Formula; Symmetry; Case; Functional; Result; observed
GaAl3N2P2; Cmm2; -; r²SCAN; ΔH_f -0.74 eV atom⁻¹; -
VCr2; Fd-3m; -; GGA-PBEsol; DOS near E_F (about ±0.2 eV) 1.355 states/eV per atom; -
Cs4TlI4Cl; I4; +0.8% uniaxial strain along [100]; HSE; lowest optical-branch frequency at the BZ center (negative for an imaginary mode) 25.37 cm^-1; -
CoP (cobalt monophosphide); I4_1md; -; LDA; volume 11.3 Å3/atom; CoP (Pnma): volume = 11.66 Å³/atom (diffraction)